Simulation summary

With DFT-HSE06, we obtain for monoclinic Fe₂TeSeS₂ [#6] (remark: doubtful) a calculated minimum vertical band gap of 0.528 eV.
With AM05, we obtain for tetragonal Ta₂Ge [#139] a density of states within about 0.2 eV of the Fermi energy of 0.483 states/eV per atom and a mean Fermi speed of 5.379 10⁵ m/s.
Calculations on Pt8Sn [I4/mmm] (+0.8% biaxial strain in the (110) plane) with DFT-r2SCAN yield a mean atomic volume of 15.8 Å³/atom.
With DFT-PBEsol, we obtain for Ta3NbFe4Co4Ga4 [P-43m] a density of states within about 0.4 eV of the Fermi energy of 0.617 states/eV per atom, a spin polarization around the Fermi energy of 50.12 % and a highest spin magnetic moment among all atomic sites of 0.572 Bohr magnetons.
Calculations on monoclinic K₂Ge₂Br₄ICl [#6] with DFT-r2SCAN yield an average first-shell bond length around the Br site of 2.500 Å.
With Hartree-Fock, we obtain for monoclinic Zn₂Hg₂Se₃S [#6] a median of the energy distribution of optical transitions of 12.55 eV.
Calculations on monoclinic ZnV₂O₆ [#5] with DFT-PBEsol (remark: doubtful: the cell's symmetry or starting geometry may have kept it from a lower structure) yield a calculated minimum vertical band gap of 2.579 eV. Experimentally, ZnV2O6 (C2/m) has a smallest direct gap of 2.6 eV (powder, diffuse reflectance).
Calculations on tetragonal EuMg₂Au₂ [#139] with DFT-PBEsol yield a formation energy of -0.63 eV/atom.